| compound | symmetry | case | experimental value | functional | volume [Å³ per atom] |
|---|---|---|---|---|---|
| CSSc2 | #160 | - | - | PBEsol | 14.9 |
| Na2O3Te | #150 | - | Na2O3Te (P21/c): volume 14.67 Å³/atom (diffraction) | r2SCAN+D3(BJ) | 15.0 |
| ReO3-type CaF6Hf | - | - | - | r²SCAN | 19.2 |
| Al3MoZr4 | #139 | - | - | PET-OMat-S (machine-learned potential) | 19.2 |
| BaIrO6Rh | #149 | -0.5% uniaxial strain along [0001] | - | SevenNet-0 (machine-learned potential) | 15.5 |
| Sn2SrTe3 | #164 | - | - | PET-OMat-S (machine-learned potential) | 34.9 |
| S3Se2TeTi3 | #146 | +1.2% uniaxial strain along [0001] | - | r2SCAN+D3(BJ) | 21.7 |
| Cu2PbSe2Te | Imm2 | - | - | optB88-vdW | 27.6 |